DFT results

Within PBE, La2YLuO6 (P3m1) (remark: doubtful) is found to have a hole mass (harmonic mean over directions) of 1.216 m_e.
a BaCoNiAs2(100) slab (I-4m2) (4.0 Å thick) was studied in PET-OMat-S (machine-learned potential), where its surface energy equals 0.7 J/m2.
Within r2SCAN, a lead-on-silver substitution (site 5 of 5) in Ag5HgSn2 (Pm) (10% Pb doping) is found to have a lattice constant a of 5.931 Å, a lattice constant b of 4.838 Å, a lattice constant c of 5.879 Å, a mean distance from the doped site to its 12 nearest neighbours of 3.229 Å and a change in volume per atom of 6.936 %.
A bismuth-on-selenium substitution (site 2 of 3) in TaWSSe3 (P3m1) (1 out of 12) was studied in PBE+D3(BJ), where its density of states within about 0.4 eV of the Fermi level equals 0.284 states/eV per atom.
a SrCuNiAs2(100) slab (I-4m2) (4.1 Å thick) was studied in PBEsol (remark: doubtful), where its density of states within about 0.2 eV of the Fermi level equals 0.334 states/eV per atom.
The (11-20) surface of In2NAs (R3m) (3.9 Å film) was studied in PBEsol, where its electron affinity equals 3.9 eV.
Within PBE, Ta2SnGeO8 (I-4) is found to have a density of 8.138 g/cm³, a mean distance to the nearest neighbour of 1.926 Å, a lattice constant a of 5.133 Å, a lattice constant c of 10.55 Å, a mean distance from Sn to its 4 nearest neighbours of 2.352 Å and a mean distance from Ta to its 4 nearest neighbours of 2.018 Å.
a beta-Si3N4(0001) slab (4.4 Å thick) was studied in HSE06@PBE, where its ionization energy equals 6.7 eV.
a HfZrC2(10-10) slab (R-3m) (3.8 Å thick) was studied in PBE, where its electron affinity equals 3.1 eV.
A gallium-on-germanium substitution (next to 3 C and 1 Ge) in Ge2SiC (Cm) (25% Ga doping) was studied in GFN1-xTB (tight binding), where its density of states within about 0.4 eV of the Fermi level equals 0.204 states/eV per atom.
Within PBEsol, Mo6C5 (C2/m) is found to have a shortest distance between two atoms of 2.001 Å.
Within PBE, GeSiC2 (I-42d) is found to have a lattice constant a of 4.492 Å, a lattice constant c of 8.977 Å, a density of 4.575 g/cm³, a mean distance to the nearest neighbour of 1.922 Å and a shortest distance between two atoms other than H of 1.898 Å.
Within PBE0, K2Na2OCl2 (I4/mmm) is found to have a calculated band gap of 3.2 eV.
Sr2ZrSnO6 (C2/m) was studied in PBE, where its energy of mixing from SrSnO3 and SrZrO3 in the Imma structure equals -19.52 meV/atom.
Within PBEsol, a WC-type MoN(11-20) slab (P-6m2) (4.3 Å thick) is found to have a work function of 4.2 eV. Experimentally, MoN (phase not stated) has a work function of 5.33 eV (capacitor top electrode material).
Within TPSS, Zn substituting for In (site 6 of 6) in In6P5Sb (Pm) (1 in 12) (remark: doubtful: it includes the strain energy of another functional's geometry) is found to have a substitution energy of 0.4 eV.
Within r²SCAN+D3(BJ), an atomically thin sheet of BiSbTe3 (P21/m) (thickness of 2 layers) is found to have an electron affinity of 4.3 eV.
Cs4Si2As3P (Cm) was studied in PBEsol, where its hole mass (harmonic mean over directions) equals 0.669 m_e and its energy of mixing from Cs2SiP2 and Cs2SiAs2 in the Ibam structure equals 1.084 meV/atom.
Within PBEsol, a HfTaCN(11-20) slab (R3m) (4.7 Å thick) is found to have a surface energy of 3.4 J/m2.
a Cu2O(111) slab (Pn-3m) (7.3 Å thick) was studied in WC (remark: doubtful: it includes the strain energy of another functional's geometry), where its surface energy equals 1.2 J/m2.
a Na2BrF(110) slab (P4/mmm) (5.6 Å thick) was studied in HSE06@PBE, where its ionization energy equals 8.1 eV.
Within rSCAN, a neutral selenium-on-tellurium antisite in a sheet of Bi2Se2Te (35-atom supercell) is found to have a calculated widest gap near the Fermi level of 1.286 eV and a calculated gap between filled and empty levels of 1.286 eV.
Within PBEsol, Hf2Ta3C5 (C2/m) is found to have a density of states within about 0.4 eV of the Fermi level of 0.264 states/eV per atom.
Within PBEsol, defect chalcopyrite CdGa2Se4 (I-4) is found to have an energy of formation of -0.6 eV/atom.
The (11-20) surface of MgSnN2 (P3m1) (3.4 Å film) was studied in rev-vdW-DF2, where its calculated smallest direct gap equals 1.412 eV. In the lab, bulk MgSnN2 (alloy, Fm-3m) shows a band gap of 2.3 eV.
Within r²SCAN+rVV10, MnTiSe3 (P1) is found to have a density of states within about 0.4 eV of the Fermi level of 0.501 states/eV per atom and a largest spin moment on one atom of 3.936 μB.
A germanium-on-aluminum substitution in Mg2GaAl3O8 (R-3m) (1 out of 6) was studied in r²SCAN+rVV10, where its substitution energy equals 6.5 eV.
An atomically thin sheet of SnBiInTe4 (R3m) (1 monolayer) was studied in optB86b-vdW (remark: doubtful: it includes the strain energy of another functional's geometry), where its energy of formation equals -0.2 eV/atom.
a rh-In2O3(0001) slab (4.8 Å thick) was studied in PBEsol, where its calculated smallest direct gap equals 1.229 eV. As measured, bulk In2O3 (cubic, Ia-3) has a band gap of 2.8 eV (direct).
a Zn5S4Te(100) slab (I-4m2) (3.9 Å thick) was studied in r2SCAN (remark: doubtful: the cells may differ in a second way, such as a distortion that only some of them made, so their differences needn't come from the stated change), where its electron affinity equals 2.9 eV.
An atomically thin sheet of WMoS2Te2 (Cm) (1 monolayer) was studied in r²SCAN+D3(BJ), where its cleavage energy equals 0.4 J/m2.
Ni2GeSi (P21/m) was studied in r2SCAN, where its shortest distance between two atoms equals 2.262 Å.